Q: What does r2SCAN+rVV10 give for the (0001) LiMg3IrPtGa2 surface (P-3m1)?
A: The WF is 2.93 eV.

Task: estimate the DFT-r2SCAN result for Ta6PdPo (Cmcm).
Answer: bulk modulus K 129 GPa

Task: estimate the DFT-r2SCAN result for the (111) L12 Ni3Ge surface (Pm-3m) (remark: on (111), next to Ni).
Answer: r²SCAN barrier height Eb for dissociative chemisorption of gaseous H2O 0.40 eV, r2SCAN H2O* dissociation barrier 0.75 eV, r2SCAN transition-state energy for H2O dissociation 0.4 eV and final-state energy for H2O dissociation onto adjacent sites (r2SCAN) -0.64 eV

Task: estimate the DFT-r2SCAN result for TiRu4Si3 (Im-3m).
Answer: bulk modulus K 278 GPa

Task: estimate the DFT-r2SCAN result for the (01-13) InGa15As16 surface (P3m1).
Answer: surface energy 0.76 J/m²

Task: estimate the DFT-HSE06 result for GeAs (P63/m).
Answer: calculated smallest valence-to-conduction band separation at the same k-point 1.98 eV
Measurements on GeAs (monoclinic layered, C2/m) find a band gap of 0.8 eV (single crystal, 77 K, scanning tunnelling spectroscopy).

Task: estimate the DFT-HSE06 result for BiSbO4(OH)2 (P1).
Answer: calculated bandgap 2.52 eV

Q: What does DFT-r2SCAN give for TaRe2 (I4/mmm)?
A: The shear elastic modulus is 155 GPa and the Young's modulus is 401 GPa.

Task: estimate the DFT-r2SCAN result for Li2Ta5Os3Ir3Al2Sn3 (C2).
Answer: volume per atom 16.6 Å³ per atom

Task: estimate the DFT-r2SCAN result for KZr2TiN4 (R-3m).
Answer: volume per atom 12.9 Å³ per atom

Q: What does r2SCANh give for CaBeO2 (I-42d)?
A: The formation enthalpy is -2.92 eV atom⁻¹.

Task: estimate the DFT-r2SCAN result for Zr4Pd3CuPb4 (P-43m).
Answer: shear elastic modulus 52 GPa and Young's modulus 135 GPa

Task: estimate the the study of adsorption in HSE06+D4 (starting from r2SCAN's structures) result for the (100) surface of KTa2Mo2Si8N16 (Amm2).
Answer: O adsorption energy (HSE06+D4) 2.96 eV

Task: estimate the revTPSS result for La2Ir (Pnma).
Answer: volume per atom 32.7 Å³ per atom

Q: What does DFT-r2SCAN give for BaLaWReN6 (R3)?
A: The ρ is 8.93 g/cm^3.

Q: What does r2SCAN+rVV10 give for the (0001) Ca2Hg5Cd5O10(OH)2Cl2 surface (R3m)?
A: The semilocal ionization energy is 8.06 eV and the electron affinity Eea calculated with a semilocal XC functional is 6.53 eV.

Q: What does DFT-r2SCAN give for Ni3Zn18Si19P40 (P1)?
A: The net magnetization is 0.00 μ_B/atom.

Task: estimate the DFT-HSE06 result for Nb2SeS5 (P-1).
Answer: calculated bandgap 1.07 eV

Q: What does DFT-r2SCAN give for Tb13Mg45Si (R3m)?
A: The bulk modulus K is 43 GPa.

Q: What does r2SCAN+U+rVV10 give for Cu7O8 (C2/m)?
A: The ρ is 6.02 g/cm^3, the energy relative to competing phases is 71 meV/atom and the total DOS at the Fermi energy is 0.14 per eV per atom.

Task: estimate the DFT-r2SCAN result for Hf26Fe (I23) (remark: the magnetic order is undecided).
Answer: net magnetization 0.00 μ_B/atom

Task: estimate the DFT-r2SCAN result for HfTiO4 (Pca2_1).
Answer: bulk modulus K 155 GPa
In the lab, HfTiO4 (columbite-type (alpha-PbO2), disordered cations, Pbcn) shows a bulk modulus of 147 GPa (ceramic, 300 K, high-pressure x-ray diffraction).

Q: What does r2SCAN+U+rVV10 give for Na2Co5O10 (P1)?
A: The ρ is 4.43 g/cm^3 and the energy relative to competing phases is 35 meV/atom.

Q: What does DFT-r2SCAN give for Cu11ZnGa4 (Cm)?
A: The net magnetization is 0.00 μ_B/atom.